Crystal; Symmetry; System; Functional; ΔE_f [eV atom⁻¹]; measured
Na2HfTeO6; P-31c; -; r2SCAN meta-GGA; -2.18; -
AcHO; P4/nmm; -; r2SCAN meta-GGA; -2.36; -
Na2La2AlNb2O10; I4/mmm; -; r2SCAN meta-GGA; -3.08; -
NiO2 (nickel dioxide); Pnma; -; r2SCAN+rVV10; -0.92; -
Ti2Re2Rh2AlSi2; I4/mmm; -; r2SCAN meta-GGA; -0.79; -
K3WO5; C2/c; -; r2SCAN+U; -1.99; -
Ca4MgSe5; I4/m; -; r2SCAN+rVV10; -2.14; -
KTi4Ta14Re16Bi4; P4/mmm; -; r2SCAN meta-GGA; -0.46; -
Ni2ZrSb; Pmma; -; r2SCAN meta-GGA; -0.41; -
NaGdTi16Ge14O48; P1; -; r2SCAN+U+rVV10; -2.54; -
Sc2Te2Se; C2/c; -; r2SCAN+rVV10; -1.56; -
Ti5Si3B; P63/mcm; -; r2SCAN meta-GGA; -0.83; -
Mg8Hg3ReTe12; P1; -; r2SCAN+rVV10; -0.57; -
YPt7Si6; R-3m; -; r2SCAN meta-GGA; -0.72; -
NaYIr4Si4; P4/mmm; -; r2SCAN meta-GGA; -0.91; -
Ta7Ni18Pd3; Pmmn; -; r2SCAN meta-GGA; -0.34; -
Ca4Ti3O10; Pmc21; -; HSE06 hybrid DFT; -3.24; Ca4Ti3O10 (Pbca): formation enthalpy = -5664.7 kJ/mol (298 K)
Ba4ZnO; Cmcm; -; r2SCAN meta-GGA; -0.96; -
ScPo2; P-3m1; -; vdW-DF-cx; -0.72; -
GeAs2O7; P21; -; r2SCAN+rVV10; -1.44; -
Fe4CoAl; P4/mmm; -; r2SCAN meta-GGA; -0.13; -
Nd2PdO4; P21/c; no spin; r2SCAN meta-GGA; -2.80; -
Al5Si18C20PN4; Pm; -; r2SCAN meta-GGA; -0.48; -
RbCuTe; P4/nmm; -; r2SCAN+rVV10; -0.59; -
RbGaC9Te2; P21/c; -; r2SCAN+rVV10; -0.22; -
GaVO4 (gallium vanadate); P-1; -; r2SCAN+U; -2.27; -
Sb2O5 (antimony(V) oxide); Pccn; -; HSE06 hybrid DFT; -1.25; Sb2O5 (C2/c): formation enthalpy = -971.9 kJ/mol (298 K, Barin thermochemical tables)
PbHg30Be8TcSe40; P1; -; r2SCAN+rVV10; -0.34; -
Ac3MgIr; Cmcm; -; r2SCAN+rVV10; -0.35; -
Pd6PtAu2Hg9; Cmmm; -; r2SCAN meta-GGA; -0.12; -
Pb2TiO4; P42/mbc; -; r2SCAN meta-GGA; -2.15; -
Nb11Pd; P4/mmm; -; r2SCAN meta-GGA; -0.07; -